Computed values

With GGA-PBEsol, we obtain for Al₂Ti₂O₇ (space group C2/m, No. 12) a directionally averaged hole effective mass (harmonic mean) of 1.494 m0.

With r²SCAN+rVV10, we obtain for TaSi2C3 (space group P3m1) (on the lattice of GeSi2C3) a density of electronic states g(E) within roughly 0.2 eV on either side of the Fermi level of 0.386 states/eV per atom.

Calculations on Bi₂Ge₂O₇ (space group Fd3̄m, No. 227) with GGA-PBEsol yield a calculated E_gap of 2.19 eV.

With B1WC, we obtain for V₂CoIrSi₂ (space group P4̄m2, No. 115) (+1% uniaxial strain along [110]) a calculated minimum direct band gap of 1.276 eV.

With GGA-PBEsol, we obtain for BaSr₄La₄ (space group I4/mmm, No. 139) a softest optical mode frequency at q = 0 (negative if unstable) of 52.61 cm-1.

In experiments on unstrained C4H4GaI3N2 (P-1), the volume is 19.56 Å³/atom (123 K, diffraction). Calculations on C₄H₄GaI₃N₂ (space group P1̄, No. 2) (+1.6% biaxial strain in the (001) plane) with rVV10 yield an average volume per atom of 19.5 Å³ per atom.

With MACE-MPA-0 (machine-learned potential), we obtain for AgMnS₂ (space group P6₃/mmc, No. 194) a C44 of 14.25 GPa, a Poisson's ratio (Voigt–Reuss–Hill average) of 0.279, a longitudinal sound speed in the polycrystalline material of 3.711 km/s, a S-wave velocity of the polycrystalline material of 2.054 km/s and a θ_D from the mean sound velocity of 258.5 K.

With HSE, we obtain for Rh₇Co (space group Fm3̄m, No. 225) (remark: not the ground state) a calculated E_gap of 0.00 eV.

Calculations on Ca₄Zn₂N₂BiSb (space group P4/mmm, No. 123) (P4/mmm order with 100% unlike pairs) with r²SCAN yield a theoretical density of 5.275 g cm⁻³ and a mean nearest-neighbor separation of 2.458 Å.

Calculations on PdCu2Zn2 (space group R-3m) with PET-OMat-S (machine-learned potential) yield a C44 of 32.05 GPa, a Poisson's ratio (Voigt–Reuss–Hill average) of 0.385, a longitudinal sound speed in the polycrystalline material of 4.296 km/s, a S-wave velocity of the polycrystalline material of 1.857 km/s and a θ_D from the mean sound velocity of 262.7 K.

Calculations on vanadium(IV) telluride (space group P6₃mc, No. 186) with rev-vdW-DF2 (remark: doubtful: the average over energy may be far from the value at the Fermi level itself, and can even change the other way) yield a density of electronic states g(E) within roughly 0.2 eV on either side of the Fermi level of 0.665 states/eV per atom.

With HSE, we obtain for TiZnMg2 (space group P4/mmm) a bulk elastic modulus of 69 GPa.

With PET-MAD-S 1.6 (machine-learned potential), we obtain for CsAgPtF₆ (space group P312, No. 149) a formation energy from the elements of -1.92 eV atom⁻¹.

With GGA-PBEsol, we obtain for LuCuO₂ (space group R3̄m, No. 166) (-1.6% uniaxial strain along [1-100]) an average volume per atom of 14.3 Å³ per atom.

Calculations on PdF3 (space group R-3c) (+3.6% biaxial strain in the (10-10) plane, other dimensions held) with r²SCAN yield a density of electronic states g(E) within roughly 0.2 eV on either side of the Fermi level of 0.528 states/eV per atom, an E_strained − E_unstrained of 7.990 meV/atom and a mean in-plane normal stress in the tension-positive convention of 3.405 GPa.

With GGA-PBEsol, we obtain for ordered CoAl₀.₅In₀.₅O₄ (space group P1̄, No. 2) a net magnetization of 0.33 μB per atom.